DFT results

Q: What does PBE give for Cu$_4$YBa$_2$O$_8$ (Y124)?
A: The compression modulus is 102 GPa.
Experiment gives it a bulk modulus of 112 GPa (powder, X-ray diffraction).

Task: estimate the r2SCAN result for Ru$_4$LaSb$_{12}$ [Im$\bar{3}$].
Answer: compression modulus 101 GPa
In experiments on it, the bulk modulus is 98 GPa.

Q: What does vdW-DF3-opt2 give for AlTa$_4$C$_3$ MAX phase?
A: The compression modulus is 243 GPa.
Measurements on it find a bulk modulus of 261 GPa (high-pressure X-ray diffraction).

Q: What does vdW-DF-cx give for scheelite ZrGeO$_4$?
A: The compression modulus is 222 GPa.
Measurements on it find a bulk modulus of 238 GPa.

Task: estimate the r2SCAN+rVV10, under hydrostatic pressure result for scheelite-type MoBaO$_4$.
Answer: compression modulus 67 GPa
When it is measured, the bulk modulus is 56 GPa (scheelite, high-pressure synchrotron powder X-ray diffraction).

Task: estimate the PBE0 result for periclase (MgO).
Answer: compression modulus 167 GPa
As measured, it has a bulk modulus of 162.2 GPa (298 K, isothermal).

Task: estimate the BEEF-vdW result for perovskite MnNaF$_3$.
Answer: compression modulus 59 GPa

Q: What does PET-OMat, Reuss's bound at 300 K, on a structure that the potential relaxed and DFT didn't give for fluorapatite (Ca$_5$P$_3$O$_{12}$F)?
A: The compression modulus is 73 GPa.
As measured, it has a bulk modulus of 98 GPa (fluorapatite).

Task: estimate the r2SCAN, Reuss's bound at 300 K result for rock-salt CaO.
Answer: compression modulus 111 GPa
Experiment gives it a bulk modulus of 114 GPa.

Q: What does r2SCAN give for scheelite-type WBaO$_4$ [I4$_1$/a]?
A: The compression modulus is 63 GPa.
Experiment gives it a bulk modulus of 52 GPa (scheelite, 300 K, powder x-ray diffraction under pressure).

Q: What does vdW-DF3-opt2 give for rock-salt YS [Fm-3m]?
A: The compression modulus is 103 GPa.
Experiment gives it a bulk modulus of 96.95 GPa.

Q: What does RPBE give for szomolnokite (FeSO4·H2O) [C2/c]?
A: The compression modulus is 38 GPa.
As measured, it has a bulk modulus of 45 GPa (high-pressure diffraction).

Task: estimate the rev-vdW-DF2, Reuss's bound, as under hydrostatic pressure result for CeRhAs [Pnma].
Answer: compression modulus 90 GPa
In experiments on it, the bulk modulus is 70 GPa (250 K, synchrotron powder XRD in a diamond anvil cell to 2.5 GPa).

Task: estimate the AFQMC, under hydrostatic pressure result for SrGeO3 [Pm-3m] (on the r2SCAN structure) (remark: in a supercell of 10 atoms, carried to the infinite crystal by the RPA).
Answer: compression modulus 205 GPa
As measured, SrGeO3 (Pm-3m) has a bulk modulus of 203 GPa (powder, synchrotron X-ray diffraction at 22-55 GPa).

Task: estimate the BEEF-vdW result for rutile GeO$_2$ [P4$_2$/mnm].
Answer: compression modulus 197 GPa
As measured, it has a bulk modulus of 258 GPa (argutite, isothermal).

Task: estimate the r2SCAN0 result for NaBrO3 [P213].
Answer: compression modulus 34 GPa
When it is measured, the bulk modulus is 30.8 GPa (298 K, adiabatic).

Q: What does HSEsol, Reuss's bound, as under hydrostatic pressure give for dolomite (CaMgC$_2$O$_6$)?
A: The compression modulus is 96 GPa.
In experiments on it, the bulk modulus is 94.9 GPa (dolomite).

Q: What does PBE0, Reuss's bound, as under hydrostatic pressure give for dwornikite (NiSO$_4$·H$_2$O)?
A: The compression modulus is 59 GPa.
Experimentally, it has a bulk modulus of 60 GPa (monoclinic kieserite type (alpha), high-pressure crystallography).

Task: estimate the BEEF-vdW result for monoclinic ZrO$_2$.
Answer: compression modulus 180 GPa
Experimentally, ZrO2 (P21/c) has a bulk modulus of 210 GPa (ZrO2 type, 7-coordinated).

Task: estimate the RPA result for ferroselite (FeSe$_2$) (with r2SCAN cell and atomic positions).
Answer: compression modulus 124 GPa
Experimentally, it has a bulk modulus of 121.6 GPa (marcasite-type orthorhombic, single crystal, 300 K, single-crystal X-ray microdiffraction in diamond anvil cell).

Task: estimate the SCAN result for cubic perovskite MgKF$_3$.
Answer: compression modulus 83 GPa
In experiments on it, the bulk modulus is 75.6 GPa (cubic perovskite, 298 K, adiabatic, from single-crystal elastic constants, ultrasonic pulse).

Task: estimate the HSE06 result for TbPO$_4$ [I4$_1$/amd].
Answer: compression modulus 146 GPa

Task: estimate the PET-MAD, Reuss's bound at 300 K, on a structure that the potential relaxed and DFT didn't result for BaSO4 [Pnma].
Answer: compression modulus 51 GPa
When it is measured, the bulk modulus is 53 GPa (barite).

Task: estimate the r2SCAN+D3 result for wurtzite ZnS [P63mc].
Answer: compression modulus 81 GPa
As measured, it has a bulk modulus of 76 GPa (single crystal).

Task: estimate the r2SCAN+D4 result for B2 AgLa.
Answer: compression modulus 57 GPa
Experiment gives it a bulk modulus of 48.9 GPa (270 K, from measured elastic constants).

Task: estimate the revPBE, under hydrostatic pressure result for chalcopyrite ZnGeP$_2$.
Answer: compression modulus 70 GPa
As measured, ZnGeP2 (I-42d) has a bulk modulus of 79 GPa (energy-dispersive x-ray diffraction in a diamond anvil cell).

Task: estimate the PBE result for Ti5Si3 [P63/mcm].
Answer: compression modulus 140 GPa
Measurements on it find a bulk modulus of 140 GPa (single crystal, Hill average of elastic constants measured by resonance).

Task: estimate the r2SCANh result for Ga$_2$ZnO$_4$ spinel.
Answer: compression modulus 205 GPa
In experiments on it, the bulk modulus is 233 GPa (spinel).

Q: What does revPBE give for LiNaHSiB$_3$O$_8$ [P2$_1$/c]?
A: The compression modulus is 47 GPa.

Q: What does r2SCAN+rVV10 give for rock-salt LiH?
A: The compression modulus is 37 GPa.
When it is measured, the bulk modulus is 31.4 GPa (polycrystal, 298 K, 6Li isotope, adiabatic, ultrasound).

Q: What does r2SCAN0 give for rock-salt CsF?
A: The compression modulus is 27 GPa.
When it is measured, the bulk modulus is 23.5 GPa (rock-salt).

Q: What does revPBE give for orthorhombic Fe$_2$CuS$_3$?
A: The compression modulus is 59 GPa.
As measured, it has a bulk modulus of 64 GPa (orthorhombic cubanite, powder, 300 K, XRD volume compression).